First-principles data

Task: estimate the PET-OMat-S (machine-learned potential) result for CoVSi$_2$ (Pmmm).
Answer: volume 11.8 Å³/atom

Q: What does r²SCAN give for In$_5$GaSbAs$_5$ (P3m1)?
A: The volume is 28.6 Å³/atom.

Measurements on LuAu (Pm-3m) find a volume of 21.35 Å³/atom (diffraction).
Task: estimate the r²SCAN result for B2 LuAu.
Answer: volume 21.6 Å³/atom

Q: What does PET-OMat-S (machine-learned potential) give for FeCoPdNi (Pmmm)?
A: The volume is 12.3 Å³/atom.

Task: estimate the PBE result for LaScAl$_2$O$_6$ (P$\bar{3}$m1) (+1% (10$\bar{1}$0) biaxial strain).
Answer: volume 12.2 Å³/atom

In experiments on unstrained AgO4I (I41/a), the volume is 14.51 Å³/atom (diffraction).
Task: estimate the PBE+D3(BJ) result for AgO$_4$I (I$\bar{4}$2m) (+2% (001) biaxial strain).
Answer: volume 16.3 Å³/atom

Task: estimate the SevenNet-l3i5 (machine-learned potential) result for Co$_2$CS (Pmn2$_1$) (-1% (010) biaxial strain) (remark: doubtful: it relaxed to a cell whose proportions differ from the given one's by over 8%).
Answer: volume 10.9 Å³/atom

Measurements on unstrained Mo6PbS8 (R-3) find a volume of 18.63 Å³/atom (diffraction).
Task: estimate the GFN1-xTB (tight binding) result for Mo6PbS8 (R-3) (-3% biaxial strain in the (0001) plane).
Answer: volume 18.9 Å³/atom

Q: What does PW91 give for BaMgS$_2$ (R$\bar{3}$m)?
A: The volume is 24.9 Å³/atom.

When unstrained PbGa2O4 (P1) is measured, the volume is 15.07 Å³/atom (diffraction).
Q: What does PET-OMat-S (machine-learned potential) give for PbGa$_2$O$_4$ (Cc) (+0.75% (001) biaxial strain)?
A: The volume is 16.0 Å³/atom.

Q: What does PBE give for MgZnSi$_2$N$_4$ (Pc) (+2% (001) biaxial strain)?
A: The volume is 11.0 Å³/atom.

Q: What does r²SCAN give for CdPbSSe (P3m1)?
A: The volume is 32.1 Å³/atom.

Task: estimate the PBEsol result for PtCoO2 (R-3m) (at 4.5 GPa).
Answer: volume 9.9 Å³/atom

Task: estimate the MACE-MPA-0 (machine-learned potential) result for Hg2O (Pn-3m) (at 2 GPa).
Answer: volume 23.2 Å³/atom

Q: What does MACE-MPA-0 (machine-learned potential) give for HfTi$_4$N$_5$ (I4/m) (+1% uniaxial deformation along [001])?
A: The volume is 10.1 Å³/atom.

Task: estimate the optB88-vdW result for InGaPAs (Pm).
Answer: volume 25.3 Å³/atom

Task: estimate the MACE-MPA-0 (machine-learned potential) result for Ni4GeSi3 (Pm).
Answer: volume 12.5 Å³/atom

Task: estimate the PBE result for TaNbCN (Pm).
Answer: volume 13.7 Å³/atom

Task: estimate the Stillinger-Weber (force field) result for Cd$_6$SeTe$_5$ (P3m1).
Answer: volume 32.9 Å³/atom

Q: What does PBEsol give for TaNbAs$_2$ (Imm2) (+2.4% (100) biaxial strain)?
A: The volume is 17.6 Å³/atom.

Task: estimate the GFN1-xTB (tight binding) result for Si$_3$GeSn$_2$ (Imm2) (+1% (001) biaxial strain).
Answer: volume 25.7 Å³/atom

Task: estimate the PBE result for In$_2$AlNAs$_2$ (P3m1) (pressurized to 4.5 GPa).
Answer: volume 21.2 Å³/atom

Measurements on ZnS (P63mc) find a volume of 19.81 Å³/atom (diffraction).
Task: estimate the r2SCAN+D3(BJ) result for ZnS (P6$_3$/mmc).
Answer: volume 16.1 Å³/atom

Task: estimate the PET-OMat-S (machine-learned potential) result for K$_5$CuSe$_3$ (P$\bar{6}$2m) (+1.5% (0001) biaxial strain).
Answer: volume 37.5 Å³/atom